DFT results

## RbSrCl3 [Pnma]
an estimate of Eu²⁺'s light (r²SCAN+U ΔSCF and a learned potential's force constants) results
estimated energy difference between the Eu(II) absorption and emission maxima: 0.16 eV
est. emission FWHM (Eu²⁺, 300 K): 156 meV

## BaSrHfSnO<sub>6</sub> [#216]
an estimate of Eu²⁺'s light (r²SCAN+U ΔSCF and a learned potential's force constants) results
estimated energy difference between the Eu(II) absorption and emission maxima: 0.08 eV
est. emission FWHM (Eu²⁺, 300 K): 116 meV